Calculated properties

1. NaVO3 [R3c]: r²SCAN high-frequency relative permittivity 5.10, frequency of the softest optical mode at the Brillouin-zone center 98 cm^-1, ω_max(Γ) with LO–TO splitting 935 cm^-1, mean wavenumber of the polar vibrational modes 194 cm^-1
2. Ba12Rh5Ag [C2/m]: Meep, on r²SCAN+rVV10 WGP extinction ratio at λ = 365 nm 20.2 dB, transmittance of the wire-grid polarizer at 365 nm 64 %
3. Bi3InTe4 [Pm]: r²SCAN+rVV10 current spin polarisation (positive for majority spin) 0.00 %, rms Fermi velocity 3.10 10⁵ m/s, minimum plasma frequency over all directions 0.69 eV, resistivity–MFP product 164.8 10⁻¹⁶ Ω m², ρλ figure of merit along the optimum axis 132.8 10⁻¹⁶ Ω m², ρλ figure of merit along the least favorable axis 300.8 10⁻¹⁶ Ω m²
4. Pb2Se11 [P1]: r²SCAN+rVV10 total magnetic moment per atom 0.0 μ_B/atom
5. KBa2CrNbReO9 [P6_3mc]: r²SCAN+DMFT at 600 K, paramagnetic, with an assumed rate for phonons (remark: with mostly assumed scattering) electrical resistivity at 600 K from dynamical mean-field theory 381 μΩ cm, thermopower at 600 K from DMFT -26 uV/K
6. Na2TaNbO4 [Pmma], carriers: electrons, per-atom: 0.05: r²SCAN Tc at 0.05 e/atom electron doping (r2SCAN) 22.4 K, Tc (anisotropic, r2SCAN, 0.05 e⁻/atom doping) 23.2 K, r2SCAN electron-phonon coupling constant λ at a doping of 0.05 electrons per atom 2.02, α²F-weighted log-average phonon energy from r2SCAN with 0.05 excess electrons per atom 9.7 meV
7. rock-salt LaTe [Fm-3m]: r²SCAN+rVV10 ratio of the two largest principal plasma energies (smaller/larger) 1, planar-surface αs 52 %, T_vis (daylight, 10 nm thick film) 72 %, plasmonic figure of merit −ε′/ε″ at 633 nm 0.00, reflectance at 633 nm 28 %, reflectance contrast between polarisations at 633 nm 0 points
8. Li2Ag4Te2Se [P-3m1]: r²SCAN+D4 ρ_calc 6.27 g/cm^3
9. C2H6B2F2 [P-1], (2-21) surface: r²SCAN+D4 surface energy 0.1 J m⁻²
10. TlCuHfTe3 [P2_1/m]: r²SCAN+rVV10 calculated minimum direct band gap 0.45 eV
11. BeSiS3 [P42/mnm], (101) surface: r²SCAN+rVV10 ionization potential 6.6 eV
12. La6RhO12 [R-3]: Boltzmann equation in the hybrid HSE06 (remark: without scattering by spins) max-to-min anisotropy ratio of the phonon thermal conductivity at 300 K from HSE06 BTE calculations 1.23, κL along the lowest-κ direction at 300 K (HSE06, BTE) 2.26 W/(m·K), directionally averaged HSE06 κL at 300 K 2.43 W/(m·K)
13. CdGe6Te7 [R3]: r²SCAN+rVV10 bulk modulus B0 36 GPa
14. CdZn2TeBr4 [I-4m2]: r²SCAN calculated minimum direct band gap 2.16 eV
15. ZnGa2GeN4 [Pmn21], (010) surface: r²SCAN surface energy 1.8 J m⁻²
16. Gd4MgRu [F-43m]: r²SCAN ρ_calc 7.53 g/cm^3, energy relative to competing phases -16 meV per atom, E_coh per atom 4.22 eV atom⁻¹, density of states at the Fermi level 0.75 per eV per atom
17. CaSc2Se3 [Immm]: GGA-PBEsol shear modulus 45 GPa, tensile modulus 112 GPa
18. RhTa5O10F8 [P-1]: HSE06 calculated minimum direct band gap 3.78 eV, calculated fundamental gap including spin–orbit effects 3.71 eV
19. MgAl3GeN5 [C222_1]: r²SCAN (remark: without LO-TO splitting) highest Γ-point phonon frequency 845 cm^-1
20. Mg6Cd2SeS7 [P3m1]: r²SCAN volume per atom 24 Å³ per atom
21. ordered Ge0.75Si0.25S2 [P-42m]: HSE06 calculated VBM–CBM gap 2.2 eV
22. TiTaW2 [Fm-3m]: r²SCAN bulk modulus B0 228 GPa
23. CaTa2N2 [P-3m1], no spin: r²SCAN E_form -1.1 eV atom⁻¹
24. HfTe5 [Cmcm]: r²SCAN volume per atom 35 Å³ per atom; vs expt.: volume = 32.95 Å³/atom (diffraction)